Computed values

Within GFN1-xTB (tight binding), CuPt-ordered GaAlAs2 (at p = 0.5 GPa) (remark: without LO-TO splitting) is found to have a highest Γ-point phonon frequency of 327 cm-1.
Ti4Nb4Si5Ge3 in Pm, No. 6 was studied in PET-OMat-S (machine-learned potential) (remark: without LO-TO splitting), where its highest Γ-point phonon frequency equals 388 cm-1.
β-lead dioxide was studied in MACE-MPA-0 (machine-learned potential) (remark: without LO-TO splitting), where its highest Γ-point phonon frequency equals 600 cm-1. When it is measured, the highest zone-centre phonon is 653 cm⁻¹ (Raman).
fluorite-type cobalt disilicide in Fm-3m, No. 225 ((001)-plane biaxial strain: +0.8%) was studied in MACE-MPA-0 (machine-learned potential) (remark: without LO-TO splitting), where its highest Γ-point phonon frequency equals 323 cm-1.
Within PET-OMAD-S+D3(BJ) (machine-learned potential), 2H-gallium(II) sulfide ((0001)-plane biaxial strain: +4.5%) (remark: without LO-TO splitting) is found to have a highest Γ-point phonon frequency of 337 cm-1. In the lab, unstrained GaS (β, P63/mmc) shows a highest zone-centre phonon of 360.7 cm⁻¹ (298 K, A1g mode, Raman).
Within PBE, scandium arsenide in F-43m, No. 216 (remark: without LO-TO splitting) is found to have a highest Γ-point phonon frequency of 240 cm-1.
Within PET-MAD-S 1.6 (machine-learned potential), an atomically thin sheet of HfZrSe4 (uniaxial Δa/a_0 = +3%, with a the shortest lattice vector) (remark: without LO-TO splitting) is found to have a highest Γ-point phonon frequency of 236 cm-1.
Within PBE, Sc2PtLi in Fm-3m, No. 225 (in the Sc2PtGa lattice) (remark: without LO-TO splitting) is found to have a highest Γ-point phonon frequency of 363 cm-1.
Within PBEsol, Sn2SSe in P4/mmm, No. 123 (remark: without LO-TO splitting) is found to have a highest Γ-point phonon frequency of 100 cm-1.
NiCu2Sn in Pmmn, No. 59 was studied in PET-OMat-S (machine-learned potential) (remark: without LO-TO splitting), where its highest Γ-point phonon frequency equals 225 cm-1.
HfZrTi2N4 in Pmmm, No. 47 (+1.6% biaxial strain parallel to (010), zero out-of-plane strain) was studied in PBEsol (remark: without LO-TO splitting), where its highest Γ-point phonon frequency equals 580 cm-1.
1T-TaS2 in P-3m1 (at 8 GPa) was studied in LDA (remark: without LO-TO splitting), where its highest Γ-point phonon frequency equals 413 cm-1. In experiments on TaS2 (2H, P63/mmc) at ambient pressure, the highest zone-centre phonon is 400 cm⁻¹ (Raman spectroscopy).